Computed values

* Mn4Nb5Rh in P4/mmm: PET-OMat-S (machine-learned potential) E_f -0.16 eV per atom
* Co3Ge2S2 in R-3m: LDA net spin moment 0.06 μB/atom
* CuFSe2 in C222_1: SG4 cell volume per atom 17.5 Å³/atom
* In4PAsSb2 in Ama2: PET-OMAD-S (machine-learned potential) Hill shear modulus 21.66 GPa, Hill-averaged Young's modulus 56.37 GPa, highest zone-center phonon frequency of the computed cell 281.3 1/cm, energy difference ΔE with respect to the I-42m ordered configuration 2.439 meV/atom, Poisson's ratio (Voigt–Reuss–Hill average) 0.301, Vickers hardness (empirical model) 3.271 GPa
* MgLa2CrO6 in R-3, +1.6% biaxial strain in the (0001) plane: r2SCAN average DOS within approximately ±0.2 eV of the Fermi level 0.515 states/eV per atom, degree of spin polarisation around EF 100 %, maximum site-projected spin moment 2.060 μ_B, strain energy 6.048 meV/atom, mean in-plane stress σ∥ (positive = tensile) 5.308 GPa
* Pb5SSe3Te in R3m: PBEsol (remark: doubtful: the gap is so narrow that the bands may be inverted) hole effective mass (harmonic mean over directions) 0.102 m0
* Hf2TaS5Te in Cm: LDA average DOS within approximately ±0.2 eV of the Fermi level 0.345 states/eV per atom
* In3Ni2 in P-3m1, +2.4% uniaxial strain along [0001]: PBEsol cell volume per atom 17.5 Å³/atom [lab value: unstrained In3Ni2 (P-3m1): volume 17.65 Å³/atom (diffraction)]
* CdTe7Zn6 in R3m: r2SCAN E_f -0.56 eV per atom
* F2H4MnO2 in C2/m: r²SCAN+rVV10 mass per unit volume 2.753 g/cm³, mean NN distance 1.262 Å, cell length a 6.327 Å, unit-cell edge length b 7.773 Å, unit-cell edge length c 3.231 Å, interaxial angle β in the conventional cell 101.7 °
* ordered SnS1.5Se0.5 in C2/m: HSE06@PBE calculated band gap Eg 1.87 eV
* CdPbS2 in P3m1: PET-MAD-S 1.6 (machine-learned potential) cell volume per atom 29.9 Å³/atom